DFT results

LaMg₄In₁₅ (P4/mmm) by r²SCAN → cell volume per atom 25 Å³ per atom
SrAu₂Ga₂Sn (P3̄m1) by r²SCAN → cell volume per atom 23 Å³ per atom
CuN₂F₂ (C2/m) by r²SCAN+rVV10 → cell volume per atom 14 Å³ per atom
TaTc (Pm3̄m) by r²SCAN → cell volume per atom 16 Å³ per atom; vs experimental value: volume = 15.96 Å³/atom (diffraction)
Sr8P5H (I-4) by r²SCAN+rVV10 → cell volume per atom 28 Å³ per atom
Ni₆Pt₅ (P1) by r²SCAN → cell volume per atom 13 Å³ per atom
Pd8Al2Si (C2/m) by r²SCAN → cell volume per atom 15 Å³ per atom
CoOCl₂ (Immm) by r²SCAN+U+rVV10 → cell volume per atom 17 Å³ per atom
K₃Pb₂PaS₆ (C2/m) by r²SCAN+rVV10 → cell volume per atom 27 Å³ per atom
SrPd₂GeAs (I4mm) by r²SCAN → cell volume per atom 20 Å³ per atom
IrGeAs (P21/c) by r²SCAN → cell volume per atom 17 Å³ per atom
Cs3AcV2S8 (P-3m1) by r²SCAN+rVV10 → cell volume per atom 33 Å³ per atom
KLiU₂S₄ (Cmcm) by r²SCAN → cell volume per atom 25 Å³ per atom
Ta₄CuGe (I422) by r²SCAN → cell volume per atom 16 Å³ per atom
LaMg₃Al₈ (P3m1) by r²SCAN → cell volume per atom 20 Å³ per atom
Sc₄RhIr₂ (R3̄m) by r²SCAN → cell volume per atom 19 Å³ per atom
CuMgPdO₄ (Imma) by r²SCAN+U → cell volume per atom 11 Å³ per atom
MgAg₂Zn₂ (P4/mbm) by r²SCAN → cell volume per atom 17 Å³ per atom
Na3Tb2TmS6 (C2/m) by r²SCAN → cell volume per atom 23 Å³ per atom
AlTi2V2N3 (P63/mmc) by r²SCAN → cell volume per atom 11 Å³ per atom
CaLa₆Y₅ (C2/m) by r²SCAN → cell volume per atom 36 Å³ per atom
Ti₃V₃Pt₂ (R32) by r²SCAN → cell volume per atom 15 Å³ per atom
KCe(NH₂)₄ (C2/c) by r²SCAN → cell volume per atom 12 Å³ per atom
CrMn6Ga3 (P21/m) by r²SCAN → cell volume per atom 15 Å³ per atom